Computed values

[rigid-ion Morse (force field)] trigonal CoZnO₂ (No. 156), +1.5% biaxial strain in the (0001) plane, other dimensions held (remark: not the ground state): energy difference ΔE with respect to the unstrained lattice = 4.963 meV per atom, mean biaxial stress (tension positive) = 4.339 GPa
[SevenNet-l3i5+D3(BJ) (machine-learned potential)] In2O3 (Pbcn): ΔE (vs. Ia3̄ phase) = 31.26 meV per atom
[DFT-PBEsol] TaNb2N3 (P-6m2), -2% uniaxial strain along [11-20]: mean atomic volume = 10.5 A^3/atom
[Stillinger-Weber (force field)] tetragonal Zn₂STe (No. 115), -0.75% biaxial strain in the (110) plane: mean atomic volume = 24.1 A^3/atom
[PET-MAD-S 1.6 (machine-learned potential)] hexagonal SrGa₂ (No. 191), -4.5% uniaxial strain along [1-100]: lowest Γ-point phonon frequency excluding acoustic modes (imaginary reported as negative) = 91.13 cm⁻¹
[DFT-PBE] tetragonal CdHg₄S₅ (No. 119), +3% uniaxial strain along [110]: mean atomic volume = 27.0 A^3/atom
[PET-MAD-S 1.6 (machine-learned potential)] rhombohedral ZnGeTi₂O₆ (No. 146), -3% biaxial strain in the (0001) plane, other dimensions held: energy difference ΔE with respect to the unstrained lattice = 24.24 meV per atom, mean biaxial stress (tension positive) = -12.53 GPa
[DFT-PBEsol] orthorhombic Ti₂SiGe₃ (No. 20): formation energy from the elements = -0.55 eV/atom
[DFT-PBE] wurtzite MgS (No. 186): mean atomic volume = 23.0 A^3/atom; vs measured: MgS (Fm-3m): volume = 17.61 Å³/atom (diffraction)
[DFT-PBE] rhombohedral ScGaO₃ (No. 161), -2% uniaxial strain along [0001] (remark: doubtful): hole eff. mass (directional harmonic avg.) = 2.012 mₑ
[rSCAN] orthorhombic InGaNAs (No. 25): density of states within about 0.2 eV of the Fermi energy = 0.220 states/eV per atom, Fermi velocity averaged over the Fermi surface = 4.856 10⁵ m/s
[MEAM (force field)] hexagonal AlN (No. 194), -0.75% uniaxial strain along [11-20]: mean atomic volume = 8.9 A^3/atom; vs measured: unstrained AlN (P63mc): volume = 10.43 Å³/atom (diffraction)